Calculated properties

Task: estimate the DFT (r2SCAN) result for BeMgCd2Te2Se2 (Cmm2, orthorhombic).
Answer: mean electron mass 0.17 m_e

Task: estimate the DFT (r2SCAN) result for CuIn4AlSe8 (P-42m, tetragonal).
Answer: mean electron mass 0.14 m_e

Q: What does DFT (LDA) give for Ag2CuPSe4 (I-4, tetragonal)?
A: The volume is 22.2 Å³/atom.

Task: estimate the LDA+SOC result for YPd5Si (P4/mmm, tetragonal).
Answer: density of states within about 0.2 eV of the Fermi level 0.149 states/eV per atom

Q: What does hybrid DFT (HSE06) give for ZnH4O2BrCl (Cm, monoclinic)?
A: The volume is 14.2 Å³/atom.

Task: estimate the DFT (r2SCAN) result for Hg2Mg2STe2Se (Amm2).
Answer: hole mass (harmonic mean over directions) 0.238 m_e

Task: estimate the DFT-PBEsol result for ordered Sn0.5Ge0.5Se2 (C2, monoclinic) (uniaxial strain ∥ [100]: -1%).
Answer: computed band gap 1.14 eV

Task: estimate the DFT-PBEsol result for dicalcium nitride hydride (R3m, rhombohedral).
Answer: computed smallest direct gap 2.008 eV

Q: What does DFT (LDA) give for BaSr3Mg2Sb2As2 (Cm, monoclinic)?
A: The volume is 30.7 Å³/atom.

Task: estimate the DFT (r2SCAN) result for Li2AlInSeS3 (P1, triclinic).
Answer: highest zone-centre vibration of the computed cell 429.6 cm⁻¹ and energy of mixing from Li2Al2SeS3 and Li2In2SeS3 in the C2 structure -0.561 meV/atom

Task: estimate the PET-OMAD-S (machine-learned potential) result for ScMoV4 (F-43m, cubic).
Answer: energy of formation 0.08 eV/atom

Q: What does DFT-PBEsol give for ordered Sn0.25Ge0.125Si0.625 (P-42m, tetragonal) (remark: without LO-TO splitting)?
A: The top optical phonon is 434 cm-1.

Q: What does DFT-PBEsol give for NiAs-type scandium monotelluride (uniaxial strain ∥ [1-100]: -1%) (remark: without LO-TO splitting)?
A: The top optical phonon is 230 cm-1.

When unstrained PtTe (R-3m) is measured, the band gap is 0 eV (a metal, no gap).
Q: What does HISS give for PtTe (R-3m, rhombohedral) (under biaxial strain of +0.8% in the (0001) plane)?
A: The computed band gap is 0.00 eV.

Q: What does DFT (LDA) give for vanadium(IV) oxide (Pnnm, orthorhombic) (keeping the MnO2 lattice)?
A: The net moment is 0.33 μB/atom.

Q: What does MACE-MPA-0 (machine-learned potential) give for MgCdZn2O4 (I-4m2, tetragonal)?
A: The lowest optical phonon at the zone centre (negative if imaginary) is 99.34 cm⁻¹.